With GW (G0W0 from LDA), we obtain for orthorhombic SiS₂ (+3.6% [100] uniaxial strain) a computed smallest direct gap of 4.624 eV. With GW (G0W0 from PBE), we obtain for GePbC2 [P-4m2] a computed smallest direct gap of 0.930 eV. Calculations on zinc-blende SiC with LDA yield a computed smallest direct gap of 4.509 eV. As measured, SiC (F-43m) has a smallest direct gap of 6.0 eV (cubic, 300 K). Calculations on B3 BeSe (biaxially strained by -1.5% in the (001) plane) with PBE yield a computed smallest direct gap of 4.537 eV. In experiments on unstrained BeSe (zincblende, F-43m), the smallest direct gap is 5.5 eV (direct gap at zone centre). Calculations on zinc-blende ZnSe [F4̄3m, No. 216] with PBEsol yield a computed smallest direct gap of 1.227 eV. When ZnSe (F-43m) is measured, the band gap is 2.8 eV (cubic). With HSEsol, we obtain for cubic GaP [F4̄3m, No. 216] (with the lattice vectors of GaAs) a computed smallest direct gap of 1.722 eV. When unstrained GaP (zincblende, F-43m) is measured, the smallest direct gap is 2.78 eV (300 K, at zone centre). With HSE06@PBE, we obtain for tetragonal In₂AlN₃ [I4̄m2, No. 119] a computed smallest direct gap of 1.499 eV. With PBEsol, we obtain for cubic LiMgAs [F4̄3m, No. 216] (under 5 GPa pressure) a computed smallest direct gap of 2.093 eV. Calculations on zinc-blende ZnS [F-43m] (-0.5% uniaxial strain along [111]) with PBE yield a computed smallest direct gap of 2.212 eV. When unstrained ZnS (sphalerite, F-43m) is measured, the band gap is 3.6 eV. Calculations on cubic CaF₂ [Fm3̄m, No. 225] with HSE06@PBE yield a computed smallest direct gap of 9.791 eV. Experimentally, it has a smallest direct gap of 12.1 eV (far-UV reflectance). Calculations on AlSb [F-43m] (at 8 GPa) with GW (G0W0 from PBE) yield a computed smallest direct gap of 3.319 eV. Measurements on AlSb (F-43m) at ambient pressure find a smallest direct gap of 2.2 eV (Gamma-point gap). With LDA, we obtain for cubic NaSbF₆ [Fm3̄m, No. 225] (+1.5% [111] uniaxial strain) a computed smallest direct gap of 4.579 eV. With PBEsol, we obtain for rhombohedral GaBAs₂ [R3m, No. 160] a computed smallest direct gap of 0.274 eV. With HSE06@PBE, we obtain for rhombohedral MoSeTe [R3m, No. 160] a computed smallest direct gap of 1.808 eV. With HSE06, we obtain for hexagonal BN [P6₃/mmc, No. 194] a computed smallest direct gap of 6.546 eV. As measured, BN (hexagonal (h-BN), P63/mmc) has a smallest direct gap of 6.4 eV (film, 300 K, photocurrent spectroscopy). Calculations on hexagonal diamond Si [P6₃/mmc, No. 194] with SCC-DFTB (tight binding) yield a computed smallest direct gap of 1.256 eV. When Si (Fd-3m) is measured, the smallest direct gap is 3.4 eV (300 K). With PBE0@PBE, we obtain for NaNbS2 [P63/mmc] (-1.5% uniaxial strain along [0001]) a computed smallest direct gap of 2.648 eV. With HSE06@PBE, we obtain for B1 BaS ((001)-plane biaxial strain: +2%, cell clamped out of plane) a computed smallest direct gap of 3.208 eV. Experimentally, unstrained BaS (NaCl structure, Fm-3m) has a smallest direct gap of 3.94 eV (2 K, at X). Calculations on cubic CeO₂ (under 10 GPa pressure) with PBE0 yield a computed smallest direct gap of 4.708 eV. As measured, CeO2 (cubic fluorite, Fm-3m) at ambient pressure has a smallest direct gap of 3.27 eV (powder, UV-vis absorption). With HSEsol, we obtain for B1 BeO a computed smallest direct gap of 10.61 eV. As measured, BeO (P63mc) has a band gap of 10.6 eV. With PBEsol, we obtain for antifluorite Li₂O (biaxially strained by -2% in the (001) plane) a computed smallest direct gap of 5.631 eV. With HSE06@PBE, we obtain for trigonal InAl₂As₃ [P3m1, No. 156] a computed smallest direct gap of 1.579 eV. With GW (G0W0 from PBE), we obtain for perovskite KMgF3 [Pm-3m] (at 6 GPa) a computed smallest direct gap of 12.32 eV. With PBE+U, we obtain for delafossite CuInO₂ [R3̄m, No. 166] a computed smallest direct gap of 0.975 eV. With PBE, we obtain for BNO4 [I-4] a computed smallest direct gap of 6.715 eV. Calculations on rhombohedral ScInN₂ [R3m, No. 160] (under 10 GPa pressure) with LDA yield a computed smallest direct gap of 1.566 eV. Calculations on cubic AlP (-1% [111] uniaxial strain) with B3LYP yield a computed smallest direct gap of 4.602 eV. As measured, unstrained AlP (zincblende, F-43m) has a smallest direct gap of 3.63 eV (at zone centre, extrapolated to 0 K). With HSE06@PBE, we obtain for AlBNP [P3m1] (-0.5% uniaxial strain along [11-20]) a computed smallest direct gap of 2.148 eV. With r2SCAN+rVV10, we obtain for tetragonal CdTl₂Te₄ [I4̄, No. 82] a computed smallest direct gap of 0.183 eV. Calculations on tetragonal ScGa₂AlN₄ [P4̄2m, No. 111] with PBE+SOC yield a computed smallest direct gap of 2.983 eV. With revTPSS, we obtain for trigonal HgAs₂O₆ [P3̄1m, No. 162] a computed smallest direct gap of 1.512 eV. With GW (G0W0 from PBEsol), we obtain for loellingite FeAs₂ (uniaxially strained by +3% along [100], zero transverse strain) a computed smallest direct gap of 0.560 eV.